Calculated properties

Formula  Symmetry  System  experiment  Method  Result
Cs6ZnSnS6  Cm  Cl substituting for S (site 2 of 4), 1 in 12  -  PBEsol  cell parameter a 9.168 Å; b-axis lattice constant 13.54 Å; c-axis lattice parameter 8.294 Å; average distance from the dopant site to its 2 nearest neighbors 2.835 Å; per-atom volume change ΔV/V0 0.670 %
ScInSi₂O₇  C2, No. 5  -  -  r2SCAN  cell parameter a 6.598 Å; b-axis lattice constant 8.583 Å; c-axis lattice parameter 4.706 Å; density 4.191 g cm⁻³; average nearest-neighbor distance ⟨dNN⟩ 1.714 Å; mean separation ⟨d⟩ between indium and its 6 closest neighbors 2.185 Å
β-germanium nitride  P6₃/m, No. 176  -  a = 8.032 Å (powder diffraction); Ge3N4 (hexagonal): density 5.25 g/cm³ (powder, 298 K)  PBEsol  cell parameter a 8.051 Å; c-axis lattice parameter 3.082 Å; density 5.259 g cm⁻³; average nearest-neighbor distance ⟨dNN⟩ 1.836 Å; minimum distance between any two atoms 1.834 Å
WP2  Cmc21  S substituting for P (4-fold site), 1 in 24  -  PBEsol  cell parameter a 3.149 Å; b-axis lattice constant 11.14 Å; c-axis lattice parameter 4.953 Å; average distance from the impurity site to its closest neighbour 2.163 Å; per-atom volume change ΔV/V0 0.003 %
TiCoSi  Pnma, No. 62  -  a = 6.1 Å (powder, Guinier X-ray diffraction, on the paper's own axes)  PBEsol  cell parameter a 6.059 Å; b-axis lattice constant 3.680 Å; c-axis lattice parameter 6.828 Å; density 5.884 g cm⁻³; average nearest-neighbor distance ⟨dNN⟩ 2.373 Å; minimum distance between any two atoms 2.265 Å
BaH2  Fm-3m  -  -  PBEsol  cell parameter a 6.273 Å
SbBN₂  P3m1, No. 156  Se_N defect (site 2 of 4), 6.25% Se  -  rev-vdW-DF2  cell parameter a 2.846 Å; average distance from the dopant site to its 3 nearest neighbors 2.796 Å; per-atom volume change ΔV/V0 5.342 %
Mg₂CdZn₃O₆  Cm, No. 8  -  -  PBE  cell parameter a 17.28 Å; b-axis lattice constant 3.314 Å; c-axis lattice parameter 5.771 Å
Mg₃ZnO₄  Pm3̄m, No. 221  Ag_Zn defect, 1 in 4  -  PBE  cell parameter a 4.304 Å; average distance from the dopant site to its 6 nearest neighbors 2.273 Å; per-atom volume change ΔV/V0 2.212 %
Ga₂PSb  P3m1, No. 156  -  -  r2SCAN  cell parameter a 4.081 Å; c-axis lattice parameter 6.762 Å
MoSi2C3  P3m1  P substituting for C (site 1 of 6), 1 in 24  -  PBE  cell parameter a 3.116 Å; c-axis lattice parameter 16.41 Å; average distance from the dopant site to its 4 nearest neighbors 2.357 Å; per-atom volume change ΔV/V0 1.762 %
MgCdZn₄O₆  Cm, No. 8  -  -  PBE  cell parameter a 12.21 Å; b-axis lattice constant 3.335 Å; c-axis lattice parameter 7.907 Å
tetragonal silver indium sulfide  -  Pt_Ag defect, 1 in 8  -  r2SCAN  cell parameter a 5.929 Å; c-axis lattice parameter 11.07 Å; average distance from the dopant site to its 4 nearest neighbors 2.402 Å; per-atom volume change ΔV/V0 -1.086 %
Ni₃Al₄  R3̄m, No. 166  -  -  PBEsol  cell parameter a 2.740 Å; c-axis lattice parameter 42.02 Å
HfSnS₄  P3̄m1, No. 164  N_S defect (next to 3 Hf), 1 in 16  -  PBE+D3(BJ)  cell parameter a 3.618 Å; c-axis lattice parameter 11.31 Å; average distance from the dopant site to its 3 nearest neighbors 2.061 Å; per-atom volume change ΔV/V0 -3.078 %
InGa₂N₃  P6₃mc, No. 186  Sn_Ga defect (site 2 of 2), 1 in 12  -  r2SCAN  cell parameter a 3.328 Å; c-axis lattice parameter 16.39 Å; average distance from the dopant site to its 4 nearest neighbors 2.114 Å; per-atom volume change ΔV/V0 2.402 %
ZrNb₃C₄  R3̄m, No. 166  Ti_Zr defect, 1 in 4  -  PBEsol  cell parameter a 3.166 Å; c-axis lattice parameter 31.09 Å; average distance from the dopant site to its 6 nearest neighbors 2.231 Å; per-atom volume change ΔV/V0 -1.318 %
Pb₄SnTe₅  R3̄m, No. 166  -  -  r2SCAN  cell parameter a 4.598 Å; c-axis lattice parameter 56.36 Å; density 7.656 g cm⁻³; average nearest-neighbor distance ⟨dNN⟩ 3.244 Å; minimum distance between any two atoms 3.202 Å
2H-molybdenum diselenide  -  In_Mo defect, 1 in 8  -  PBE+D3(BJ)  cell parameter a 3.328 Å; c-axis lattice parameter 12.70 Å; average distance from the dopant site to its 6 nearest neighbors 2.690 Å; per-atom volume change ΔV/V0 2.896 %
FeNi2Zn  Pmmm  -  -  PBEsol  cell parameter a 2.546 Å; b-axis lattice constant 3.397 Å; c-axis lattice parameter 5.174 Å; density 8.856 g cm⁻³; average nearest-neighbor distance ⟨dNN⟩ 2.476 Å; minimum distance between any two atoms 2.466 Å
La₃TiO₆  P6̄2m, No. 189  -  -  r2SCAN  cell parameter a 7.299 Å; c-axis lattice parameter 4.384 Å; density 4.601 g cm⁻³; average nearest-neighbor distance ⟨dNN⟩ 2.135 Å; mean separation ⟨d⟩ between titanium and its 3 closest neighbors 1.881 Å
manganese diboride  P6/mmm, No. 191  Cr_Mn defect, 1 in 8  -  PBEsol  cell parameter a 2.990 Å; c-axis lattice parameter 2.885 Å; average distance from the dopant site to its 12 nearest neighbors 2.248 Å; per-atom volume change ΔV/V0 0.173 %
Pt₃Se₄Te₂  C2/m, No. 12  -  -  PBE  cell parameter a 6.743 Å; b-axis lattice constant 11.67 Å; c-axis lattice parameter 5.375 Å; density 9.079 g cm⁻³; average nearest-neighbor distance ⟨dNN⟩ 2.584 Å; conventional unit cell angle β 91.34 degrees
TiSnSe  P3m1, No. 156  -  -  PBEsol  cell parameter a 3.342 Å; c-axis lattice parameter 6.304 Å; density 6.687 g cm⁻³; average nearest-neighbor distance ⟨dNN⟩ 2.626 Å; minimum distance between any two atoms 2.490 Å